## ordered Zr0.75Hf0.25O2 [P4/mmm], under 1.5 GPa pressure
PET-OMAD-S+D3(BJ) (machine-learned potential) results
volume: 11 Å³ per atom

## HgZn3S2Te2 [P3m1], (0001)-plane biaxial strain: -3%
DFT (PBEsol) results
volume: 24 Å³ per atom

## YSc7N8 [P2/m], -1.5% biaxial strain in the (001) plane
PET-OMat-S (machine-learned potential) results
volume: 12 Å³ per atom

## WO3 [P-421m], (001)-plane biaxial strain: -1.2%
DFT (r2SCAN) results
volume: 14 Å³ per atom
measured: unstrained WO3 (P21/c): volume 13.24 Å³/atom (diffraction)

## MoFe4BSi [Cmc21]
DFT (PBE) results
volume: 11 Å³ per atom

## Zr3WRu2Si3 [Amm2], (001)-plane biaxial strain: -1.5%
PET-OMAD-S (machine-learned potential) results
volume: 16 Å³ per atom

## ordered SnS0.75Se0.25 [Cmmm]
DFT (PBE) results
volume: 26 Å³ per atom

## ZrSnO4 [Pnc2]
DFT (PBE) results
volume: 13 Å³ per atom

## ordered In0.5Ga0.5P [P3m1]
DFT (r2SCAN) results
volume: 23 Å³ per atom

## RbCuVN2 [P-4m2]
DFT (PBEsol) results
volume: 16 Å³ per atom

## Ba4AuVO6 [Cmcm]
PBE+U results
volume: 20 Å³ per atom

## CuSbOSe [R3m], under 4 GPa pressure
PBE+D4 results
volume: 18 Å³ per atom

## Pt2GeSi [Pmn21], +1.5% biaxial strain in the (001) plane
PET-MAD-S 1.6 (machine-learned potential) results
volume: 16 Å³ per atom

## Hf2ZrSiO8 [R3m]
DFT (PBE) results
volume: 10 Å³ per atom

## ordered Cd0.2Mg0.8O [I-4m2]
DFT (r2SCAN) results
volume: 13 Å³ per atom

## Ti2WAl5 [Pmm2], -1% biaxial strain in the (001) plane
EAM (force field) results
volume: 17 Å³ per atom